DFT results

[DFT-HSE06] Al4Ga3As2Sb5 (P1), germanium on the aluminum site (Ge(Al)) (site 3 of 4), sublattice concentration 1/8: calculated largest energy gap near the Fermi level = 0.860 eV, calculated E_LUMO − E_HOMO = 0.000 eV
[DFT-HSE06] HfSi2O6 (C2/c): calculated largest energy gap near the Fermi level = 7.449 eV, calculated E_LUMO − E_HOMO = 7.449 eV
[PBE0-1/3] orthorhombic ZnSiN2 (Pna2_1): calculated largest energy gap near the Fermi level = 6.370 eV, calculated E_LUMO − E_HOMO = 6.370 eV
[AM05] CdAs2 (I4_122), magnesium on the cadmium site (Mg(Cd)), sublattice concentration 1/8: calculated largest energy gap near the Fermi level = 0.493 eV, calculated E_LUMO − E_HOMO = 0.493 eV [experiment: undoped CdAs2 (I4122): band gap = 1.0 eV (298 K)]
[DFT-r2SCAN] CaF2 (Pnma), Sr substituting for Ca, 1 in 8: calculated largest energy gap near the Fermi level = 8.570 eV, calculated E_LUMO − E_HOMO = 8.570 eV [experiment: undoped CaF2 (Fm-3m): band gap = 12.0 eV]
[DFT-PBEsol] Bi2CaRa2 (Cc): calculated largest energy gap near the Fermi level = 0.514 eV, calculated E_LUMO − E_HOMO = 0.514 eV
[PBEsol+D3] Cd4HgZnTe6 (Cm): calculated largest energy gap near the Fermi level = 0.441 eV, calculated E_LUMO − E_HOMO = 0.441 eV
[DFT-HSE06] cubic perovskite SnBaO3, phosphorus on the tin site (P(Sn)), sublattice concentration 1/8: calculated largest energy gap near the Fermi level = 1.957 eV, calculated E_LUMO − E_HOMO = 0.000 eV [experiment: undoped SnBaO3 (cubic perovskite, Pm-3m): band gap = 3.17 eV (single crystal, 5 K, optical absorption)]
[r2SCAN+rVV10] Zr3Al2Zn3N8 (Cm), carbon on the nitrogen site (C(N)) (site 5 of 6), sublattice concentration 1/16 (remark: doubtful): calculated largest energy gap near the Fermi level = 0.621 eV, calculated E_LUMO − E_HOMO = 0.403 eV
[MGGAC] HP2-SiS2, germanium on the silicon site (Ge(Si)) (site 1 of 3), sublattice concentration 1/12: calculated largest energy gap near the Fermi level = 3.512 eV, calculated E_LUMO − E_HOMO = 3.512 eV
[DFT-PBEsol] Zn6S5Se (Cm): calculated largest energy gap near the Fermi level = 1.561 eV, calculated E_LUMO − E_HOMO = 1.561 eV
[DD-r2SCANH] HfGe5N8 (R-3m), phosphorus on the nitrogen site (P(N)) (next to 4 Ge), sublattice concentration 1/16: calculated largest energy gap near the Fermi level = 1.510 eV, calculated E_LUMO − E_HOMO = 1.510 eV
[DFT-r2SCAN] antifluorite Rb2O (Fm-3m), neutral H interstitial, 24-atom cell: calculated largest energy gap near the Fermi level = 1.441 eV, calculated E_LUMO − E_HOMO = 0.000 eV
[DFT (LDA)] AlN (R3m), As substituting for N (site 2 of 5), 1 in 35: calculated largest energy gap near the Fermi level = 2.869 eV, calculated E_LUMO − E_HOMO = 2.869 eV [experiment: undoped AlN (hexagonal): band gap = 6.2 eV (300 K, direct)]
[DFT-r2SCAN] orthorhombic MgGeN2, palladium on the germanium site (Pd(Ge)), sublattice concentration 1/8: calculated largest energy gap near the Fermi level = 1.264 eV, calculated E_LUMO − E_HOMO = 0.463 eV [experiment: MgGeN2 (Pna21): band gap = 4.28 eV (film, optical transmittance)]
[HISS] BGe5N8 (P1), near configuration (remark: doubtful: the moment doesn't fit the electron count, so bands are partly filled on this k-mesh): calculated largest energy gap near the Fermi level = 2.451 eV, calculated E_LUMO − E_HOMO = 0.000 eV, net spin magnetic moment per cell = 1 μB, largest atomic spin magnetic moment = 0.662 μB
[HISS] SnZnSb2 (I-42d): calculated largest energy gap near the Fermi level = 0.704 eV, calculated E_LUMO − E_HOMO = 0.704 eV [experiment: band gap = 0.4 eV (chalcopyrite, 298 K)]
[N12] AgNaF2 (P6_3/mmc), cadmium on the sodium site (Cd(Na)), sublattice concentration 1/8: calculated largest energy gap near the Fermi level = 1.595 eV, calculated E_LUMO − E_HOMO = 0.000 eV
[SCAN0] ZnCd3Te4 (Pm), neutral cadmium vacancy (V(Cd)) (site 3 of 3), simulation box of 32 atoms: calculated largest energy gap near the Fermi level = 1.438 eV
[DFT-HSE06] MnLiNaS2 (P1), neutral lithium on the sodium site (Li(Na)), simulation box of 30 atoms: calculated largest energy gap near the Fermi level = 3.534 eV, calculated E_LUMO − E_HOMO = 3.534 eV, net spin magnetic moment per cell = 0.000 μB, largest atomic spin magnetic moment = 4.235 μB
[DFT-r2SCAN] Cd2HgZn3S6 (Pm), neutral Cd-on-Zn antisite (site 1 of 3), 24-atom cell: calculated largest energy gap near the Fermi level = 1.382 eV, calculated E_LUMO − E_HOMO = 1.382 eV
[DFT (LDA)] C6NH6Br3 (P2_1/m), sulfur on the bromine site (S(Br)) (site 1 of 3), sublattice concentration 1/6: calculated largest energy gap near the Fermi level = 2.606 eV, calculated E_LUMO − E_HOMO = 0.228 eV
[DFT-HSE06] MnCaCl4, chromium on the manganese site (Cr(Mn)) in a sheet, sublattice concentration 1/6: calculated largest energy gap near the Fermi level = 3.597 eV, calculated E_LUMO − E_HOMO = 3.597 eV, net spin magnetic moment per cell = 29 μB, largest atomic spin magnetic moment = 4.642 μB
[DFT-HSE06] SnGe5 (P21), neutral H interstitial, 24-atom cell: calculated largest energy gap near the Fermi level = 0.474 eV, calculated E_LUMO − E_HOMO = 0.000 eV
[SOGGA11] thortveitite (Sc2Si2O7) (C2/m): calculated largest energy gap near the Fermi level = 4.702 eV, calculated E_LUMO − E_HOMO = 4.702 eV
[DFT-HSE06] alpha-P3N5 (C2/c): calculated largest energy gap near the Fermi level = 5.056 eV, calculated E_LUMO − E_HOMO = 5.056 eV [experiment: P3N5 (amorphous): optical gap = 5.1 eV (film, approximate value)]
[B1WC] CdLaCsTe3 (Cmcm): calculated largest energy gap near the Fermi level = 2.572 eV, calculated E_LUMO − E_HOMO = 2.572 eV
[DFT-HSE06] Ga3InN4 (Pmm2): calculated largest energy gap near the Fermi level = 2.047 eV, calculated E_LUMO − E_HOMO = 2.047 eV [experiment: In0.25Ga0.75N (alloy, wurtzite, P63mc): band gap = 2.71 eV (film, spectroscopic ellipsometry)]
[DFT-HSE06] YScCSe (R3m), neutral Sc-on-Y antisite, 64-atom cell: calculated largest energy gap near the Fermi level = 0.756 eV, calculated E_LUMO − E_HOMO = 0.756 eV
[DD-PBE0] CdUO4 (Cmmm), neutral uranium vacancy (V(U)), simulation box of 24 atoms (remark: doubtful: the moment doesn't fit the electron count, so bands are partly filled on this k-mesh): calculated largest energy gap near the Fermi level = 0.765 eV, calculated E_LUMO − E_HOMO = 0.000 eV, net spin magnetic moment per cell = 2.75 μB, largest atomic spin magnetic moment = 0.736 μB
[DFT-PBEsol] MgC2 (P4_2/mnm), tellurium on the magnesium site (Te(Mg)), sublattice concentration 1/8: calculated largest energy gap near the Fermi level = 0.414 eV, calculated E_LUMO − E_HOMO = 0.414 eV
[DD-RSH-CAM] H8CdCuO4Cl4 (P-1), fluorine on the chlorine site (F(Cl)) (2-fold site), sublattice concentration 1/12 (remark: doubtful): calculated largest energy gap near the Fermi level = 6.533 eV